DFT results

1. rhombohedral KCd$_4$P$_3$ (R$\bar{3}$m): r2SCAN crystal density 4.92 g cm⁻³, decomposition energy (negative if stable) -32 meV/atom, E$_{coh}$ 2.22 eV/atom
2. trigonal SrGe$_2$ (P$\bar{3}$m1): r2SCAN magnetization M 0.00 μB per atom
3. hexagonal NpGa$_2$ (P6/mmm): r2SCAN largest local moment 3.86 μ_B, magnetization 0.00 T, spin polarization ratio at the Fermi energy (absolute value) 0.0 %, energy gain of the FM state over the most stable alternative spin configuration -353 meV per magnetic atom [lab value: ordered moment = 2.39 μB (for Np, Mössbauer spectroscopy and magnetization)]
4. hexagonal Ni$_6$GaGe$_2$ (P$\bar{6}$2m): r2SCAN heat of formation -0.25 eV/atom
5. Sc2FeH2 (I4/mmm): r2SCAN heat of formation -0.34 eV/atom
6. Cs3SrInPb3 (Cmc21): r2SCAN heat of formation -0.42 eV/atom
7. triclinic MgAl$_2$H$_8$ (P1): HSE06 computed energy band gap 3.84 eV
8. ZnFe3O4 (C2/c): PBE+U heat of formation -1.49 eV/atom
9. ZnFe2S4 (I-4): r2SCAN volume per atom 20.6 Å^3/atom
10. monoclinic Cs$_2$BiSbSe$_4$ (P2$_1$): r²SCAN+rVV10 first-step mass loss due to Se release 8.7 %
11. NaOH·H2O (P2): r²SCAN+rVV10 volume per atom 8.7 Å^3/atom
12. K10I9 (C2/m): r²SCAN+rVV10 volume per atom 45.0 Å^3/atom
13. orthorhombic Cu(OH)F (P2$_1$2$_1$2$_1$): r²SCAN+rVV10 largest local moment 0.70 μ_B, magnetization 0.00 T, energy gain of the FM state over the most stable alternative spin configuration -19 meV per magnetic atom
14. tetragonal KTaVCl$_7$ (P4$_2$/mmc): r²SCAN+rVV10 volume per atom 23.7 Å^3/atom
15. Li2ScCu2Al (Amm2), no spin: PBE volume per atom 16.2 Å^3/atom
16. rhombohedral Ac$_2$CuFeO$_6$ (R$\bar{3}$): r²SCAN+U heat of formation -2.62 eV/atom
17. PbSbF5 (Cm): PBE0 computed smallest direct gap 6.60 eV, crystal density 5.80 g cm⁻³
18. monoclinic LiAs$_5$O$_{12}$ (P2$_1$/m): the Bethe-Salpeter equation (on r²SCAN's bands) S$_1$ exciton binding energy (BSE) 0.536 eV, energy of the lowest singlet exciton relative to the lowest triplet 519.4 meV
19. La6Ru3I2 (P-3m1): PBEsol crystal density 7.01 g cm⁻³, total DOS at the Fermi energy 0.54 per eV per atom
20. orthorhombic UWB$_4$ (Cmmm): r2SCAN largest local moment 1.58 μ_B, magnetization 0.00 T, spin polarization ratio at the Fermi energy (absolute value) 0.0 %, energy gain of the FM state over the most stable alternative spin configuration -24.7 meV per magnetic atom
21. orthorhombic Fe$_3$O$_4$ (Imma): r2SCAN magnetization M 0.57 μB per atom [lab value: Fe3O4 (magnetite): saturation moment per atom = 0.586 μB (extrapolated to 0 K)]
22. monoclinic PbCu$_2$F$_6$ (C2): r2SCAN computed energy band gap 1.42 eV
23. orthorhombic Rb$_2$PdS$_2$ (Immm): r²SCAN+rVV10 volume per atom 25.9 Å^3/atom
24. tetragonal VO(PO$_4$) (P4/nmm): r²SCAN+rVV10 heat of formation -2.46 eV/atom [lab value: VO(PO4) (phase not stated): formation enthalpy = -1658.5 kJ/mol (298 K)]